{"formula": "tetragonal Cu₃InAl₂", "sg": "P4/mmm", "xc": "HSE06", "formation enthalpy [eV atom⁻¹]": -0.07}
{"formula": "orthorhombic YZrCu₂", "sg": "Amm2", "case": "on the lattice of YZrPd2", "xc": "r2SCAN+SOC", "mean density of states in a window of roughly ±0.2 eV centred on EF [states/eV per atom]": 0.933, "⟨vF⟩ [10⁵ m/s]": 2.227}
{"formula": "trigonal AcCuTeO₆", "sg": "P312", "xc": "r²SCAN", "electron effective mass [mₑ]": 1.50}
{"formula": "cubic SrYIr₄", "sg": "F4̄3m", "xc": "r²SCAN", "remark": "doubtful", "electron-phonon mass enhancement parameter λ": 2.580, "electron mean free path (EMFP) at 300 K [nm]": 1.209}
{"formula": "monoclinic V₃GaO₈", "sg": "Cm", "case": "-2.4% uniaxial strain along [010]", "xc": "r²SCAN", "lowest ω_opt(Γ) (< 0 if imaginary) [cm-1]": 38.09}
{"formula": "orthorhombic LaSe₂", "sg": "Immm", "xc": "r2SCAN+SOC", "formation enthalpy [eV atom⁻¹]": -1.97}
{"formula": "BaAu2O4", "sg": "I41/a", "xc": "r2SCAN+D3(BJ)-ATM", "formation enthalpy [eV atom⁻¹]": -1.24}
{"formula": "monoclinic PdSeO₄", "sg": "C2/c", "case": "+2.4% uniaxial strain along [100]", "xc": "HSE06", "theoretical Eg (direct) [eV]": 3.500}
{"formula": "MnCo2Al", "sg": "Fm-3m", "case": "+1.6% biaxial strain in the (001) plane", "xc": "HSE12s", "remark": "doubtful", "elastic strain energy [meV atom⁻¹]": 3.482, "average of the two in-plane principal stresses (tension taken as positive) [GPa]": 2.364}
{"formula": "triclinic AlGe", "sg": "P1̄", "xc": "HSE06", "remark": "doubtful", "theoretical Eg (direct) [eV]": 0.978}
{"formula": "AcLu3O4Se2", "sg": "Cm", "xc": "r²SCAN", "direction-averaged optical dielectric constant": 5.181, "long-wavelength refractive index n∞ averaged over polarisation directions": 2.276}
{"formula": "AlH3", "sg": "Immm", "measured": "AlH3 (R-3c): optical gap = 3.72 eV (powder, UV-vis diffuse reflectance absorption edge)", "xc": "HSE12s", "theoretical Eg (direct) [eV]": 3.532}